At the LDA level, GeSO3 (P21/m) (remark: doubtful: it relaxed to a cell whose proportions differ from the given one's by over 8%; without LO-TO splitting) shows a top optical phonon of 900 cm⁻¹. According to MEAM (force field), hcp Rh (No. 194) (uniaxially strained by +1.6% along [112̄0]) (remark: without LO-TO splitting) has a top optical phonon of 319 cm⁻¹. According to SevenNet-l3i5 (machine-learned potential), rhombohedral Bi (pressurized to 1.5 GPa) (remark: without LO-TO splitting) has a top optical phonon of 104 cm⁻¹. As measured, Bi (A7, R-3m) at ambient pressure has a highest zone-centre phonon of 2.9 THz (A1g mode, pump-probe coherent phonon). At the GFN1-xTB (tight binding) level, GeSi3 (R3m) (-2.4% biaxial strain in the (0001) plane) (remark: without LO-TO splitting) shows a top optical phonon of 477 cm⁻¹. When Si0.75Ge0.25 (diamond-type random alloy, Fd-3m) is measured, the highest zone-centre phonon is 502 cm⁻¹ (film, 300 K, Raman scattering). At the PBE level, a sheet of SnSb2S2Te2 (+1% biaxial strain in its plane) (remark: without LO-TO splitting) shows a top optical phonon of 228 cm⁻¹. According to PET-OMat-S (machine-learned potential), FeTeSe (Pmn21) (-0.75% uniaxial strain along [010]) (remark: without LO-TO splitting) has a top optical phonon of 277 cm⁻¹. According to MACE-MPA-0 (machine-learned potential), NaAlSTe (No. 25) (remark: without LO-TO splitting) has a top optical phonon of 361 cm⁻¹. According to PET-OMat-S (machine-learned potential), ZrTi₂Si₂Ge (No. 65) (remark: without LO-TO splitting) has a top optical phonon of 355 cm⁻¹. At the GFN1-xTB (tight binding) level, zinc-blende BP (F-43m) (remark: without LO-TO splitting) shows a top optical phonon of 783 cm⁻¹. In the lab, it shows a highest zone-centre phonon of 794 cm⁻¹ (zinc blende, 300 K, Raman scattering). According to PBE, InAl3P2As2 (Pm) (remark: without LO-TO splitting) has a top optical phonon of 387 cm⁻¹. According to r2SCAN, rock-salt AgCl (Fm-3m) (+1.6% biaxial strain in the (111) plane) (remark: without LO-TO splitting) has a top optical phonon of 122 cm⁻¹. Experimentally, unstrained AgCl (Fm-3m) has a highest zone-centre phonon of 105 cm⁻¹ (290 K, far-infrared reflection). According to WC, B2 YZn (remark: without LO-TO splitting) has a top optical phonon of 148 cm⁻¹. At the r2SCAN level, ZrWC₂ (No. 187) (remark: without LO-TO splitting) shows a top optical phonon of 689 cm⁻¹. According to PBE, Hg2SSe (P-4m2) (+1% uniaxial strain along [001]) (remark: without LO-TO splitting) has a top optical phonon of 212 cm⁻¹. According to PET-OMAD-S (machine-learned potential), InGaAlSb₃ (No. 156) (remark: without LO-TO splitting) has a top optical phonon of 309 cm⁻¹. At the LDA level, α-TiNBr (No. 59) (remark: without LO-TO splitting) shows a top optical phonon of 671 cm⁻¹. According to PBEsol, HfNiSi (F-43m) (remark: without LO-TO splitting) has a top optical phonon of 310 cm⁻¹. At the PBE level, InTe-II (pressurized to 2 GPa) (remark: without LO-TO splitting) shows a top optical phonon of 90 cm⁻¹. At the PBE+D3(BJ) level, SnMoS4 (P-6m2) (+1.5% biaxial strain in the (0001) plane, other dimensions held) (remark: without LO-TO splitting) shows a top optical phonon of 411 cm⁻¹. According to MACE-MPA-0 (machine-learned potential), In₆P₅As (No. 156) (remark: without LO-TO splitting) has a top optical phonon of 325 cm⁻¹. According to PET-OMAD-S (machine-learned potential), PbMg₂SSe₂ (No. 164) (using the PbCd₂SSe₂ cell parameters) (remark: without LO-TO splitting) has a top optical phonon of 282 cm⁻¹. At the PET-OMat-S (machine-learned potential) level, Co₃Au (No. 221) (remark: without LO-TO splitting) shows a top optical phonon of 224 cm⁻¹. According to PBE, SrScGeH (P-6m2) (remark: without LO-TO splitting) has a top optical phonon of 646 cm⁻¹. At the SevenNet-l3i5 (machine-learned potential) level, ScAlO₃ (No. 146) (remark: without LO-TO splitting) shows a top optical phonon of 677 cm⁻¹.